Calculated properties

An iridium dopant on a tantalum site in cubic double perovskite strontium aluminum tantalate (1 in 4) was studied in DFT (r2SCAN), where its lattice parameter along the a axis equals 7.779 Å, its average bond length at the dopant site (6 nearest neighbors) equals 1.973 Å and its volume change per atom equals -0.566 %.
Within DFT-PBEsol, Fe substituting for Ga in Mn3GaN (Pm-3m) (1 in 7) is found to have a lattice parameter along the a axis of 3.725 Å, an average bond length at the dopant site (12 nearest neighbors) of 2.644 Å and a volume change per atom of 0.176 %.
Within DFT (r2SCAN), BaPd2Ga (P63/mmc, no. 194) is found to have a lattice parameter along the a axis of 4.426 Å, a c lattice constant of 11.17 Å, a density of 7.361 g/cm³, an average nearest-neighbor distance ⟨dNN⟩ of 2.772 Å and a minimum nearest-neighbour distance of 2.602 Å.
A ruthenium dopant on an yttrium site in fergusonite yttrium orthoniobate (C2/c, no. 15) (1 in 4) was studied in hybrid DFT (HSE06), where its lattice parameter along the a axis equals 6.992 Å, its lattice parameter b equals 10.94 Å, its c lattice constant equals 5.044 Å, its average bond length at the dopant site (8 nearest neighbors) equals 2.318 Å and its volume change per atom equals -1.475 %.
An antimony dopant on a germanium site in A15 V3Ge (1 in 8) was studied in DFT (r2SCAN), where its lattice parameter along the a axis equals 4.759 Å, its average bond length at the dopant site (12 nearest neighbors) equals 2.727 Å and its volume change per atom equals 1.462 %.
Within DFT (r2SCAN), Mg substituting for Ge (site 1 of 2) in GeS2 (Fdd2) (1 in 12) is found to have a lattice parameter along the a axis of 11.73 Å, a lattice parameter b of 23.17 Å, a c lattice constant of 7.107 Å and an average bond length at the dopant site (4 nearest neighbors) of 2.442 Å.
Within DFT-PBEsol, a (100) thin film of CaFeNiAs2 (about 8 Å thick) (remark: not the ground state) is found to have a lattice parameter along the a axis of 3.973 Å, a lattice parameter b of 10.20 Å, an average nearest-neighbor distance ⟨dNN⟩ of 2.409 Å and a distance between the outermost atomic planes of 6.760 Å.
Within DFT (r2SCAN), SrTeO3 (strontium tellurite) (P21/c, no. 14) is found to have a lattice parameter along the a axis of 6.795 Å, a lattice parameter b of 7.237 Å and a c lattice constant of 8.715 Å. Experiment gives SrTeO3 (P21/c) a = 6.776, b = 7.219, c = 8.677 Å (293 K, powder X-ray diffraction, on the paper's own axes).
β-ZnP2 (P21/c) was studied in DFT (r2SCAN), where its lattice parameter along the a axis equals 8.804 Å, its lattice parameter b equals 7.268 Å, its c lattice constant equals 7.538 Å and its conventional unit cell angle β equals 102.4 deg. In the lab, it shows a = 8.863, b = 7.288, c = 7.56 Å (on the paper's own axes).
Within DFT (r2SCAN), RuRhPt2Al4 (P4mm) is found to have a lattice parameter along the a axis of 3.074 Å, a c lattice constant of 11.66 Å, a density of 10.58 g/cm³, an average nearest-neighbor distance ⟨dNN⟩ of 2.583 Å and a minimum nearest-neighbour distance of 2.555 Å.
Within DFT-PBEsol, a (11-20) thin film of ScMoC2 (about 8 Å thick (on the ordered crystal's own axes)) is found to have a lattice parameter along the a axis of 5.376 Å, a lattice parameter b of 10.39 Å, an average nearest-neighbor distance ⟨dNN⟩ of 2.006 Å and a distance between the outermost atomic planes of 6.258 Å.
Within DFT-PBEsol, Co3ZnC (Pm-3m, no. 221) is found to have a lattice parameter along the a axis of 3.684 Å.
Within DFT (r2SCAN), Ti5Pd2NiSi8 (Pm) is found to have a lattice parameter along the a axis of 6.344 Å, a lattice parameter b of 3.694 Å, a c lattice constant of 9.820 Å and a conventional unit cell angle β of 93.38 deg.
Within DFT (r2SCAN), MgSn4Se5 (C2/m, no. 12) is found to have a lattice parameter along the a axis of 7.245 Å, a lattice parameter b of 4.185 Å and a c lattice constant of 17.37 Å.
A copper dopant on a palladium site (next to 8 Pd and 4 W) in WPd7 (I4/mmm, no. 139) (7.14% Cu) was studied in DFT (r2SCAN), where its lattice parameter along the a axis equals 3.922 Å, its c lattice constant equals 15.34 Å, its average bond length at the dopant site (12 nearest neighbors) equals 2.688 Å and its volume change per atom equals -1.026 %.
Within DFT (r2SCAN), TaCoSi (F-43m) is found to have a lattice parameter along the a axis of 5.592 Å.